Calculated properties

formula; symmetry; case; theory; result; expt.
InGaN2; P3m1, #156; +1% biaxial strain in the (0001) plane, indexed on the ordered cell; PBEsol; "lattice parameter a 3.388 Å; c-axis lattice parameter 5.456 Å"; -
CsAuSe; Cmcm; -; PBEsol; "lattice parameter a 7.139 Å; b-axis lattice constant 8.613 Å; c-axis lattice parameter 6.900 Å"; a = 7.165, b = 8.625, c = 6.862 Å (diffraction, on the paper's own axes)
Si2N2O; Cmc2_1, #36; gallium at the silicon position (Ga(Si)), doped with 8.33% gallium; PBEsol; "lattice parameter a 9.015 Å; b-axis lattice constant 5.552 Å; c-axis lattice parameter 4.914 Å; average distance from the dopant site to its 4 nearest neighbors 1.867 Å; change in average atomic volume 2.469 %"; -
ScCo2Si2; I4/mmm, #139; nickel at the cobalt position (Ni(Co)), sublattice concentration 1/10; PBEsol; "lattice parameter a 3.725 Å; c-axis lattice parameter 9.563 Å; average distance from the dopant site to its 4 nearest neighbors 2.249 Å; change in average atomic volume 0.108 %"; -